Within optPBE-vdW, Pu2O2S (P-3m1) (uniaxially strained by +2.4% along [0001]) is found to have a total magnetic moment per atom of 2.0 μB per atom.
Nb3Mn (P4/nmm) was studied in r²SCAN (remark: not the ground state), where its total magnetic moment per atom equals 0.7 μB per atom.
IrCo3Ag (R3m) was studied in LDA, where its total magnetic moment per atom equals 0.9 μB per atom.
Cs2MnF2I4 (I4/mmm) was studied in HSE, where its total magnetic moment per atom equals 0.3 μB per atom.
Within PBEsol+SOC, PtNi15 (P-6m2) is found to have a total magnetic moment per atom of 0.6 μB per atom.
Within rev-vdW-DF2, SrMnCl4 (P2/m) (moments aligned in the same direction) is found to have a total magnetic moment per atom of 0.8 μB per atom.
Within r²SCAN, AcFeO6Cl (P312) is found to have a total magnetic moment per atom of 0.2 μB per atom.
MnFe3Ni8 (Fmmm) (+3% shear deformation between [001] and [010]) was studied in r²SCAN, where its total magnetic moment per atom equals 1.5 μB per atom.
Within r²SCAN+rVV10, Rh4NiPt5 (P3m1) (using the Rh4NiCu5 cell parameters) (remark: doubtful) is found to have a total magnetic moment per atom of 0.4 μB per atom.
Within HSE06+D3(BJ), HfVPt2Se8 (P2/m) (FM) is found to have a total magnetic moment per atom of 0.1 μB per atom.
MgVI4 (C2/m) (up-up-down magnetic order) was studied in PBEsol+SOC, where its total magnetic moment per atom equals 0.2 μB per atom.
HfPdCoGa (F-43m) was studied in PBEsol+SOC, where its total magnetic moment per atom equals 0.1 μB per atom.
Gd3S2F4 (I4/mmm) (uniaxially strained by -3% along [001]) was studied in GGA-PBEsol, where its total magnetic moment per atom equals 2.3 μB per atom.
Within AM05, Mn4NiAl5 (P4/mmm) is found to have a total magnetic moment per atom of 0.9 μB per atom. Measurements on Ni0.2Mn0.8Al (alloy, Pm-3m) find a saturation moment per atom of 0.62 μB (4 K, vibrating sample magnetometry).
Within HISS, Ag2NiGeSe4 (I-4) ((110)-layered antiferromagnetic order) (remark: doubtful) is found to have a total magnetic moment per atom of 0.0 μB per atom.
FeRhNi4 (Amm2) (under biaxial strain of -1% in the (001) plane) was studied in BEEF-vdW, where its total magnetic moment per atom equals 1.0 μB per atom.
Within HSE, Co2InAg3Ru4 (Amm2) (using the Co2InAg3Cu4 cell parameters) is found to have a total magnetic moment per atom of 1.1 μB per atom.
Lu2NiO4 (Fmmm) was studied in r²SCAN, where its total magnetic moment per atom equals 0.0 μB per atom.
Within GGA-PBEsol, Sc3CoPt2 (P4/mmm) is found to have a total magnetic moment per atom of 0.1 μB per atom.
BaSrTiRuO6 (F-43m) (+3% uniaxial strain along [111]) was studied in MS-PBEl, where its total magnetic moment per atom equals 0.2 μB per atom.
Within TM, Ni5Sn (R32) ((10-10)-layered antiferromagnetic order) is found to have a total magnetic moment per atom of 0.0 μB per atom.
TaWCo3Cu (R3m) was studied in r²SCAN+rVV10, where its total magnetic moment per atom equals 1.1 μB per atom.
Mn5Ge (R32) was studied in optB88-vdW (remark: not the ground state), where its total magnetic moment per atom equals 0.4 μB per atom.
Within LDA, MoAu5 (P-62m) (under biaxial strain of +2% in the (0001) plane) is found to have a total magnetic moment per atom of 0.1 μB per atom.